alpha-TiAu by HSE06+D3 -> volume 16 Å³ per atom; vs experiment: TiAu (Pm-3m): volume 17.23 Å³/atom (diffraction)
barium samarium zinc oxide BaSm2ZnO5 (Pnma) by r2SCAN+D4 -> volume 14 Å³ per atom; vs experiment: volume 14.66 Å³/atom (diffraction)
L12 ThRh3 by MS2 -> volume 17 Å³ per atom; vs experiment: volume 18.17 Å³/atom (diffraction)
PtSe2 (P-3m1) by r2SCANh -> volume 23 Å³ per atom; vs experiment: volume 20.18 Å³/atom (diffraction)
chalcopyrite zinc tin diarsenide (I-42d) by rVV10 -> volume 27 Å³ per atom; vs experiment: volume 25.04 Å³/atom (diffraction)
NdIr2 (Fd-3m) by GGA-PBE -> volume 19 Å³ per atom; vs experiment: volume 18.33 Å³/atom (diffraction)
calcium dicarbide (I4/mmm) by revPBE+D3 -> volume 16 Å³ per atom; vs experiment: CaC2 (P-1): volume 16.32 Å³/atom (diffraction)
LuSi (Cmcm) by rVV10 -> volume 20 Å³ per atom
zabuyelite (dilithium carbonate) by HSE06+D3 -> volume 9 Å³ per atom; vs experiment: volume 9.74 Å³/atom (diffraction)
orthorhombic lanthanum scandium oxide by revTPSS -> volume 13 Å³ per atom; vs experiment: volume 13.31 Å³/atom (diffraction)
tetragonal potassium hyperoxide (I4/mmm) by AM05 -> volume 17 Å³ per atom; vs experiment: volume 18.16 Å³/atom (diffraction)
lanthanum oxide bromide (P4/nmm) by r2SCAN0 -> volume 22 Å³ per atom; vs experiment: volume 21.31 Å³/atom (diffraction)